Computed values

formula; space group; case; lab value; theory; calculated minimum direct band gap [eV]
hexagonal CaCd5O6; #189; -; -; HSE06@PBE; 1.903
orthorhombic ClCsFH; #46; -; -; GW (G0W0 from PBEsol); 8.191
ordered SnS0.5Se0.5; -; 2D form; -; HSE06@PBE; 1.385
hexagonal ordered InSe0.5S0.5; #186; -; -; GW (G0W0 from PBE); 1.207
monoclinic AsGa3P2; #8; -; -; GGA-PBEsol; 1.009
Ga4TeSe3; P3m1; -2.4% uniaxial strain along [11-20]; -; PBE0@PBE; 1.896
monoclinic Al6O12SrZr; #5; -; -; HSE06@PBE; 5.403
orthorhombic O4Te3; #47; external pressure of 6 GPa; -; HSE03; 1.079
tetragonal Ba2YNbO6 (BYNO); #123; -; Ba2YNbO6 (Fm-3m): band gap = 3.8 eV (powder, diffuse reflectance); GGA-PBE; 0.251
monoclinic ordered Ge0.5Si2.5N4; #6; uniaxial [010] strain of -1%; -; HSE06@PBE; 5.663
rhombohedral GaInO3; #155; (0001) biaxial strain, ε = -0.5%; unstrained GaInO3 (β-Ga2O3 type, C2/m): band gap = 3.3 eV (approximate); GGA-PBEsol; 1.802
monoclinic Cu2V2O7 (copper pyrovanadate); #12; -; -; GGA-PBE; 0.800